First-principles data

| Crystal | Symmetry | System | observed | Theory | Remark | Result |
|---|---|---|---|---|---|---|
| Na2TaNbO4 | Pm | - | - | r²SCAN | - | magnetic moment 0.0 Bohr magnetons per atom |
| orthorhombic RuIr2ZnGa2Ge2 | Pnn2 | temperature: 300 | - | HSE06 | k-mesh untested | HSE06 BTE lattice thermal conductivity κL in the best-conducting direction at room temperature 2.00 W/m·K; HSE06-BTE average κ_lat at room temperature with no isotope scattering 1.72 W/m·K; phonon thermal conductivity along a at room temperature from the BTE with HSE06 force constants 1.66 W/m·K; lattice thermal conductivity κb at room temperature from HSE06 BTE calculations 2.00 W/m·K; lattice thermal conductivity along the c axis at room temperature (BTE, HSE06) 1.47 W/m·K |
| hexagonal Nb4As3Se | P-6m2 | - | - | r²SCAN | - | mass density 7.94 g/cm3; formation energy with respect to competing phases 31 meV per atom; E_coh 5.41 eV/atom; Fermi-level density of states 0.39 per eV per atom |
| tetragonal Ti5Ge2Si | I4/mcm | - | - | r²SCAN | - | volume per atom 16 Å³ per atom |
| half-Heusler TiNiPb | - | (331) slab, non-spin-polarized | - | r²SCAN | may be polar | γ_surf 1.8 J m-2 |
| tetragonal HfTa5Al2 | P-4m2 | - | - | r²SCAN | - | magnetic moment 0.0 Bohr magnetons per atom |
| triclinic BeSi7B55As7 | P1 | - | - | r2SCAN+rVV10 | - | magnetic moment 0.0 Bohr magnetons per atom |
| AlTi4N3 | P63/mmc | - | density 4.7 g/cm³ (413 MAX phase) | r²SCAN | - | mass density 4.81 g/cm3; formation energy with respect to competing phases -23 meV per atom; E_coh 6.23 eV/atom; Fermi-level density of states 0.15 per eV per atom |
| orthorhombic TiTaO4 | Cmm2 | (010) slab | - | r²SCAN | - | γ_surf 0.8 J m-2 |
| orthorhombic Hf6Ti3Ta3WAl8 | Cmm2 | - | - | PBEsol | - | incompressibility 139 GPa |
| rhombohedral TlPb6BiNiSi6O21 | R-3 | - | - | HSE06 | - | calculated bandgap 3.7 eV |
| monoclinic Ge2V2O7 | C2/c | - | - | r2SCAN+U | - | incompressibility 100 GPa |
| Y3SiSe2 | I4/mmm | (001) surface | - | PBEsol | - | vacuum work function 3.0 eV |
| monoclinic Hf(TeO3)2 | P21/c | - | - | r2SCAN+rVV10 | - | enthalpy of formation -2.0 eV/atom |
| trigonal Ni4B9N9Br8 | P3m1 | - | - | HSE06 | - | calculated bandgap 2.6 eV |
| tetragonal ordered CaYTe0.5Se1.5 | I4/mmm | - | - | r²SCAN | - | enthalpy of formation -2.0 eV/atom |
| triclinic ordered Na0.5Li0.5MoOBrF4 | P-1 | (001) slab | - | r2SCAN+rVV10 | - | ionisation energy 7.5 eV |
| monoclinic K2LiVO4 | P21/c | - | - | PBEsol | - | magnetic moment 0.0 Bohr magnetons per atom |
| hexagonal SiC | P63/mmc | - | - | r2SCANh | - | magnetic moment 0.0 Bohr magnetons per atom |
| TeSeO4 | C2 | - | TeSeO4 (P1): volume 15.14 Å³/atom (diffraction) | HSE06 | - | volume per atom 15 Å³ per atom |
| LaCo4Sn3Sb9 | R3 | temperature: 300 | - | derived from AMSET without the carriers' screening of phonons (r2SCAN's bands fitted to HSE06's, with spin-orbit coupling), and from the phonons' Boltzmann equation (r2SCAN+rVV10) | - | maximum figure of merit zT under electron doping at room temperature based on the computed lattice thermal conductivity 0.37 |
| monoclinic ordered PbHf0.5Ti0.5O3 | Pc | - | - | r²SCAN | - | mass density 9.00 g/cm3; formation energy with respect to competing phases 20 meV per atom; E_coh 6.02 eV/atom |
| orthorhombic ReTcB4 | Pmma | - | - | r²SCAN | - | incompressibility 338 GPa |
| tetragonal Ga2GeS | I-42d | (103) slab | - | r²SCAN | - | γ_surf 0.8 J m-2 |